DFT results

r2SCAN meta-GGA gives CaHfGeO5 (C2/c) (biaxial ε∥ = +3%, (001) plane) a lattice parameter a of 7.034 Å, a length of lattice vector b of 9.377 Å, a c-axis lattice parameter of 7.395 Å, a D_calc of 5.596 g cm⁻³, a mean distance to the closest neighbouring atom of 1.888 Å and a shortest bond length from Ca to its first coordination sphere of 2.259 Å.

r2SCAN meta-GGA predicts that VMoSi3Ge (Cm) has a lattice parameter a of 8.494 Å, a length of lattice vector b of 3.200 Å, a c-axis lattice parameter of 6.391 Å, a D_calc of 6.261 g cm⁻³, a mean distance to the closest neighbouring atom of 2.580 Å and a ∠(a, c) of the conventional cell of 112.0 degrees.

r2SCAN meta-GGA predicts that BeHgS2 (Pmc21) has a lattice parameter a of 3.684 Å, a length of lattice vector b of 6.710 Å, a c-axis lattice parameter of 6.276 Å, a D_calc of 5.859 g cm⁻³, a mean distance to the closest neighbouring atom of 2.224 Å and an average distance d_avg from S to the 2 nearest atoms of 2.140 Å.

r2SCAN+D3(BJ) gives Hf2ZrS4Se2 (Cm) a lattice parameter a of 6.379 Å, a length of lattice vector b of 11.04 Å, a c-axis lattice parameter of 6.001 Å, a D_calc of 5.770 g cm⁻³, a mean distance to the closest neighbouring atom of 2.568 Å and a ∠(a, c) of the conventional cell of 90.05 degrees.

r2SCAN meta-GGA gives D019 WCo3 (P63/mmc) a lattice parameter a of 5.053 Å, a c-axis lattice parameter of 4.109 Å, a D_calc of 13.19 g cm⁻³, a mean distance to the closest neighbouring atom of 2.483 Å, a shortest bond length from W to its first coordination sphere of 2.527 Å and a longest W–neighbour distance in the first coordination sphere of 2.539 Å. When it is measured, a = 5.12, c = 4.116 Å (quoted from experiment).

r2SCAN meta-GGA predicts that Cs3RbTe2 (P-4m2) has a lattice parameter a of 6.273 Å, a c-axis lattice parameter of 8.868 Å, a D_calc of 3.519 g cm⁻³, a mean distance to the closest neighbouring atom of 3.830 Å, a shortest bond length from Rb to its first coordination sphere of 3.809 Å and a longest Rb–neighbour distance in the first coordination sphere of 3.809 Å.

r2SCAN meta-GGA predicts that Ga5AsSb4 (Cm) has a lattice parameter a of 14.16 Å, a length of lattice vector b of 4.275 Å, a c-axis lattice parameter of 10.46 Å, a D_calc of 5.490 g cm⁻³, a mean distance to the closest neighbouring atom of 2.578 Å and a ∠(a, c) of the conventional cell of 119.5 degrees.

r2SCAN meta-GGA predicts that stannite Cu2CdSiTe4 (I-42m) (biaxial ε∥ = +1%, (110) plane) has a lattice parameter a of 6.155 Å, a c-axis lattice parameter of 11.98 Å, a D_calc of 5.696 g cm⁻³, a mean distance to the closest neighbouring atom of 2.603 Å, a shortest bond length from Cu to its first coordination sphere of 2.583 Å and a longest Cu–neighbour distance in the first coordination sphere of 2.590 Å. Measurements on unstrained Cu2CdSiTe4 (stannite, I-42m) find a = 6.11, c = 11.811 Å (300 K) and a density of 5.86 g/cm³ (300 K, X-ray).

r2SCAN meta-GGA predicts that Mg2Pb3S5 (R-3m) (-2% uniaxial strain parallel to [1-100]) has a lattice parameter a of 3.926 Å, a c-axis lattice parameter of 50.47 Å, a D_calc of 6.059 g cm⁻³, a mean distance to the closest neighbouring atom of 2.784 Å, a shortest bond length from S to its first coordination sphere of 2.638 Å and a longest S–neighbour distance in the first coordination sphere of 2.968 Å.

r2SCAN+D3(BJ) gives PtTiNb2S8 (P3m1) (biaxial ε∥ = -1.2%, (0001) plane) a lattice parameter a of 3.384 Å, a c-axis lattice parameter of 22.97 Å, a D_calc of 4.996 g cm⁻³, a mean distance to the closest neighbouring atom of 2.430 Å, a shortest bond length from Nb to its first coordination sphere of 2.474 Å and a longest Nb–neighbour distance in the first coordination sphere of 2.476 Å.

r2SCAN+D3(BJ) gives Pt3TeS5 (Cm) (+3% uniaxial strain along [010]) a lattice parameter a of 11.79 Å, a length of lattice vector b of 3.737 Å, a c-axis lattice parameter of 8.181 Å, a D_calc of 8.139 g cm⁻³, a mean distance to the closest neighbouring atom of 2.416 Å and a shortest bond length from Pt to its first coordination sphere of 2.358 Å.

r2SCAN meta-GGA gives SiSn (R-3m) (+1% uniaxial strain parallel to [0001]) a lattice parameter a of 4.197 Å, a c-axis lattice parameter of 21.41 Å, a D_calc of 4.478 g cm⁻³, a mean distance to the closest neighbouring atom of 2.560 Å, a shortest bond length from Si to its first coordination sphere of 2.514 Å and a longest Si–neighbour distance in the first coordination sphere of 2.606 Å.

r2SCAN meta-GGA gives Mg2GaSi (Amm2) a lattice parameter a of 3.917 Å, a length of lattice vector b of 4.109 Å, a c-axis lattice parameter of 9.531 Å, a D_calc of 3.169 g cm⁻³ and a mean distance to the closest neighbouring atom of 2.582 Å.

r2SCAN meta-GGA predicts that Ta2WMo (P4mm) has a lattice parameter a of 3.202 Å, a c-axis lattice parameter of 6.541 Å, a D_calc of 15.88 g cm⁻³ and a mean distance to the closest neighbouring atom of 2.765 Å.

DFT (PBEsol) predicts that CdHg2TeSSe (P21) has a lattice parameter a of 7.522 Å, a length of lattice vector b of 7.123 Å, a c-axis lattice parameter of 7.527 Å, a D_calc of 7.147 g cm⁻³, a mean distance to the closest neighbouring atom of 2.599 Å and a ∠(a, c) of the conventional cell of 119.9 degrees.

HSE06 hybrid DFT gives Ca2MoO5 (C2) (at p = 9 GPa) a lattice parameter a of 10.05 Å, a length of lattice vector b of 4.177 Å, a c-axis lattice parameter of 6.310 Å, a D_calc of 3.880 g cm⁻³, a mean distance to the closest neighbouring atom of 1.917 Å and a shortest bond length from Ca to its first coordination sphere of 2.197 Å.